SevenNet-l3i5 (machine-learned potential) run on hcp Re [P63/mmc] finished: atomic volume = 15 Å³ per atom [experimental value: volume 14.71 Å³/atom (diffraction)]
HSEsol run on Cd3 S1 Se1 Te1 [P3m1, trigonal], sulfur-site iodine (site 1 of 2), x_I = 25% (remark: doubtful: the moment doesn't fit the electron count, so bands are partly filled on this k-mesh) finished: calculated energy separation between the highest filled and lowest empty states = 0.000 eV, net spin magnetic moment per cell = 0.556 μB, maximum local spin moment = 0.137 μB
HSE06@PBE run on sodium magnesium trifluoride(001) [Pnma, orthorhombic], 10.7 Å thick film finished: calculated Eg (direct) = 8.161 eV
PBEsol run on tantalum(III) nitride, (11-20) film, ~7 Å thick finished: a = 2.873 Å, lattice constant b = 5.068 Å, nearest-neighbor distance averaged over all atoms = 2.134 Å, thickness d from the bottommost to the topmost atom = 5.670 Å